DFT results

## ordered Mg₀.₂₅Cd₀.₇₅Se₀.₅Te₀.₅ (#38)
hybrid DFT (HSE06) results
computed largest Eg near the Fermi energy: 1.654 eV
computed energy gap between occupied and unoccupied states: 1.654 eV

## Al₂BAs₃ (#44)
hybrid DFT (HSE06) results
computed largest Eg near the Fermi energy: 1.630 eV
computed energy gap between occupied and unoccupied states: 1.630 eV

## CrNaK₂H₆ (#225)
TASK results
computed largest Eg near the Fermi energy: 3.316 eV
computed energy gap between occupied and unoccupied states: 3.316 eV

## stannite ZnCu₂GeSe₄, In on the Cu site, 1 in every 10 substituted
r²SCAN+rVV10 results
computed largest Eg near the Fermi energy: 0.227 eV
computed energy gap between occupied and unoccupied states: 0.000 eV
observed: undoped ZnCu2GeSe4 (phase not stated): band gap = 1.6 eV (direct)

## Ruddlesden–Popper Ti₂Sr₃O₇ (#139), Lu on the Sr site (12-fold site), 1 in every 6 substituted
hybrid DFT (HSE06) results
remark: doubtful
computed largest Eg near the Fermi energy: 3.493 eV
total spin magnetic moment of the cell: 0.000 μB
maximum local spin moment: 0.000 μB
observed: undoped Ti2Sr3O7 (I4/mmm): band gap = 3.44 eV (powder, 295 K, diffuse reflectance)

## Hg₂CdS₃ (#8), neutral Hg-site vacancy, supercell of 30 atoms
DFT (LDA) results
computed largest Eg near the Fermi energy: 0.223 eV
computed energy gap between occupied and unoccupied states: 0.000 eV

## orthorhombic GeS, Si on the S site, 6.25% Si substitution
hybrid DFT (HSE06) results
remark: doubtful
computed largest Eg near the Fermi energy: 0.662 eV
observed: undoped GeS (Pnma): band gap = 1.6 eV

## hexagonal YGaO3 (P63cm), Se substituting for Ga, 1 in 6
hybrid DFT (HSE06) results
computed largest Eg near the Fermi energy: 1.642 eV
computed energy gap between occupied and unoccupied states: 1.642 eV
total spin magnetic moment of the cell: 1 μB